Calculated properties

With r2SCAN+rVV10, we obtain for tetragonal CoCO$_{2}$Br$_{2}$ in I-42d a highest magnetic moment on any atom of 2.46 Bohr magnetons, a volume magnetization μ$_{0M}$ of 0.00 T and a FM stabilisation energy against the most favourable competing order of -53 meV per magnetic atom. Calculations on PtIrO4 in Cmmm with r2SCAN meta-GGA (remark: the magnetic order is undecided) yield a highest magnetic moment on any atom of 0.38 Bohr magnetons, a volume magnetization μ$_{0M}$ of 0.00 T, a magnitude of the spin polarization at the Fermi level of 0.0 % and a FM stabilisation energy against the most favourable competing order of -2.7 meV per magnetic atom. Calculations on trigonal Eu$_{2}$Be$_{3}$SiP$_{2}$ in P3m1 with r2SCAN meta-GGA yield a highest magnetic moment on any atom of 6.73 Bohr magnetons, a volume magnetization μ$_{0M}$ of 1.15 T, a magnitude of the spin polarization at the Fermi level of 92 % and a FM stabilisation energy against the most favourable competing order of 5 meV per magnetic atom. With r2SCAN meta-GGA, we obtain for cubic Mn$_{3}$RhAl$_{4}$ in Im-3m a highest magnetic moment on any atom of 3.30 Bohr magnetons, a volume magnetization μ$_{0M}$ of 1.01 T, a magnitude of the spin polarization at the Fermi level of 6 % and a FM stabilisation energy against the most favourable competing order of 68.3 meV per magnetic atom. Calculations on tetragonal MgPt$_{2}$O$_{4}$ in I4$_{1}$ with r2SCAN meta-GGA yield a highest magnetic moment on any atom of 0.14 Bohr magnetons, a volume magnetization μ$_{0M}$ of 0.00 T and a FM stabilisation energy against the most favourable competing order of -4 meV per magnetic atom. With r2SCAN meta-GGA, we obtain for tetragonal K$_{2}$CuMnFeS$_{4}$ in P4$_{2}$22 a highest magnetic moment on any atom of 3.93 Bohr magnetons, a volume magnetization μ$_{0M}$ of 0.00 T and a FM stabilisation energy against the most favourable competing order of -281 meV per magnetic atom. Calculations on orthorhombic K$_{2}$Cu$_{3}$CoS$_{4}$ in C222 with r2SCAN meta-GGA yield a highest magnetic moment on any atom of 2.31 Bohr magnetons, a volume magnetization μ$_{0M}$ of 0.00 T, a magnitude of the spin polarization at the Fermi level of 0.0 % and a FM stabilisation energy against the most favourable competing order of -41 meV per magnetic atom. With r2SCAN meta-GGA, we obtain for Zr2As in P63/mmc a highest magnetic moment on any atom of 0.06 Bohr magnetons, a volume magnetization μ$_{0M}$ of 0.06 T, a magnitude of the spin polarization at the Fermi level of 46 % and a FM stabilisation energy against the most favourable competing order of 3 meV per magnetic atom. Calculations on tetragonal Mg$_{4}$Mn$_{5}$V$_{6}$O$_{24}$ in I-4 with r2SCAN+U yield a highest magnetic moment on any atom of 4.29 Bohr magnetons, a volume magnetization μ$_{0M}$ of 0.13 T and a FM stabilisation energy against the most favourable competing order of -4 meV per magnetic atom. As measured, UPS (P4/nmm) has a saturation moment per atom of 0.3433 μB (single crystal, 20 K, vibrating-sample magnetometry). As measured, UPS (ZrSiS type, P4/nmm) has an ordered moment of 1.6 μB (for U). Calculations on orthorhombic UPS in Pmma with r2SCAN meta-GGA (remark: the magnetic order is undecided) yield a highest magnetic moment on any atom of 2.35 Bohr magnetons, a volume magnetization μ$_{0M}$ of 0.50 T, a magnitude of the spin polarization at the Fermi level of 74 % and a FM stabilisation energy against the most favourable competing order of 2 meV per magnetic atom. Calculations on monoclinic NaCuF$_{5}$ in P2$_{1}$ with r2SCAN meta-GGA yield a highest magnetic moment on any atom of 0.50 Bohr magnetons, a volume magnetization μ$_{0M}$ of 0.00 T and a FM stabilisation energy against the most favourable competing order of -8 meV per magnetic atom. With r2SCAN+U, we obtain for orthorhombic FeV$_{2}$SbO$_{8}$ in Immm a highest magnetic moment on any atom of 4.00 Bohr magnetons, a volume magnetization μ$_{0M}$ of 0.00 T and a FM stabilisation energy against the most favourable competing order of -25 meV per magnetic atom. With r2SCAN meta-GGA, we obtain for Ca2CuO2Br2 in I4/mmm a highest magnetic moment on any atom of 0.50 Bohr magnetons, a volume magnetization μ$_{0M}$ of 0.00 T and a FM stabilisation energy against the most favourable competing order of -88 meV per magnetic atom. Calculations on triclinic NiCl$_{3}$ in P-1 with r2SCAN+rVV10 yield a highest magnetic moment on any atom of 0.88 Bohr magnetons, a volume magnetization μ$_{0M}$ of 0.00 T and a FM stabilisation energy against the most favourable competing order of -2 meV per magnetic atom. Calculations on NiVO3 in Cmcm with r2SCAN+U yield a highest magnetic moment on any atom of 1.64 Bohr magnetons, a volume magnetization μ$_{0M}$ of 0.00 T and a FM stabilisation energy against the most favourable competing order of -5 meV per magnetic atom. Calculations on cubic Cs$_{2}$TlCrF$_{6}$ in Fm-3m with r2SCAN+U (remark: the magnetic order is undecided) yield a highest magnetic moment on any atom of 2.42 Bohr magnetons, a volume magnetization μ$_{0M}$ of 0.18 T and a FM stabilisation energy against the most favourable competing order of -0.3 meV per magnetic atom. With r2SCAN meta-GGA, we obtain for FeCoRhGe in F-43m a highest magnetic moment on any atom of 3.27 Bohr magnetons, a volume magnetization μ$_{0M}$ of 1.29 T, a magnitude of the spin polarization at the Fermi level of 44 % and a FM stabilisation energy against the most favourable competing order of 98 meV per magnetic atom. Calculations on U2MoOsC4 in Pmn21 with r2SCAN meta-GGA yield a highest magnetic moment on any atom of 0.98 Bohr magnetons, a volume magnetization μ$_{0M}$ of 0.26 T, a magnitude of the spin polarization at the Fermi level of 51 % and a FM stabilisation energy against the most favourable competing order of 6 meV per magnetic atom. Measurements on MnF3 (monoclinic, C2/c) find an ordered moment of 4 μB (for Mn, 4.2 K). Calculations on monoclinic MnF$_{3}$ in C2/m with r2SCAN+U yield a highest magnetic moment on any atom of 3.15 Bohr magnetons, a volume magnetization μ$_{0M}$ of 0.00 T and a FM stabilisation energy against the most favourable competing order of -15 meV per magnetic atom. With r2SCAN meta-GGA, we obtain for trigonal Ba$_{3}$N$_{2}$ in P-3m1 (remark: the magnetic order is undecided) a highest magnetic moment on any atom of 0.14 Bohr magnetons, a volume magnetization μ$_{0M}$ of 0.02 T, a magnitude of the spin polarization at the Fermi level of 60 % and a FM stabilisation energy against the most favourable competing order of 2.5 meV per magnetic atom. With r2SCAN+U, we obtain for CoV2O5F2 in Pnc2 a highest magnetic moment on any atom of 2.60 Bohr magnetons, a volume magnetization μ$_{0M}$ of 0.00 T and a FM stabilisation energy against the most favourable competing order of -14 meV per magnetic atom. Calculations on monoclinic Mg$_{3}$FeO$_{4}$ in C2/m with r2SCAN+U yield a highest magnetic moment on any atom of 3.41 Bohr magnetons, a volume magnetization μ$_{0M}$ of 0.00 T and a FM stabilisation energy against the most favourable competing order of -10 meV per magnetic atom. With r2SCAN meta-GGA, we obtain for Co7Al in P-6m2 a highest magnetic moment on any atom of 1.95 Bohr magnetons, a volume magnetization μ$_{0M}$ of 1.54 T, a magnitude of the spin polarization at the Fermi level of 66 % and a FM stabilisation energy against the most favourable competing order of 124 meV per magnetic atom. With r2SCAN+U, we obtain for rhombohedral Ba$_{3}$MnTc$_{2}$O$_{9}$ in R-3m a highest magnetic moment on any atom of 2.48 Bohr magnetons, a volume magnetization μ$_{0M}$ of 0.00 T and a FM stabilisation energy against the most favourable competing order of -369 meV per magnetic atom. Calculations on tetragonal La$_{3}$In in I4/mmm with r2SCAN meta-GGA (remark: the magnetic order is undecided) yield a highest magnetic moment on any atom of 0.16 Bohr magnetons, a volume magnetization μ$_{0M}$ of 0.06 T, a magnitude of the spin polarization at the Fermi level of 18 % and a FM stabilisation energy against the most favourable competing order of 1.4 meV per magnetic atom. With r2SCAN+U, we obtain for NiF3 in P21/c a highest magnetic moment on any atom of 1.67 Bohr magnetons, a volume magnetization μ$_{0M}$ of 0.26 T and a FM stabilisation energy against the most favourable competing order of 9.5 meV per magnetic atom. Calculations on tetragonal SrEuSi$_{4}$ in I-4m2 with r2SCAN meta-GGA yield a highest magnetic moment on any atom of 6.75 Bohr magnetons, a volume magnetization μ$_{0M}$ of 0.00 T, a magnitude of the spin polarization at the Fermi level of 0.0 % and a FM stabilisation energy against the most favourable competing order of -10 meV per magnetic atom. Calculations on tetragonal MnFeO$_{2}$ in P4/mmm with r2SCAN+U yield a highest magnetic moment on any atom of 4.21 Bohr magnetons, a volume magnetization μ$_{0M}$ of 0.00 T and a FM stabilisation energy against the most favourable competing order of -58.5 meV per magnetic atom. With r2SCAN meta-GGA, we obtain for Rb2CuCl6 in C2/c a highest magnetic moment on any atom of 0.57 Bohr magnetons, a volume magnetization μ$_{0M}$ of 0.00 T and a FM stabilisation energy against the most favourable competing order of -1 meV per magnetic atom. In experiments on V2O3 (C2/c), the ordered moment is 1.2 μB (monoclinic, for V, low-temperature insulating phase). Calculations on monoclinic V$_{2}$O$_{3}$ with r2SCAN+U yield a highest magnetic moment on any atom of 1.46 Bohr magnetons, a volume magnetization μ$_{0M}$ of 0.00 T and a FM stabilisation energy against the most favourable competing order of -22 meV per magnetic atom. Calculations on tetragonal Gd$_{2}$Pd$_{4}$InSn in P4/mmm with DFT (PBE) yield a highest magnetic moment on any atom of 6.97 Bohr magnetons, a volume magnetization μ$_{0M}$ of 0.00 T, a magnitude of the spin polarization at the Fermi level of 1 % and a FM stabilisation energy against the most favourable competing order of -3 meV per magnetic atom. Calculations on triclinic LiOsMoO$_{6}$ in P1 with r2SCAN meta-GGA yield a highest magnetic moment on any atom of 0.89 Bohr magnetons, a volume magnetization μ$_{0M}$ of 0.00 T and a FM stabilisation energy against the most favourable competing order of -105 meV per magnetic atom.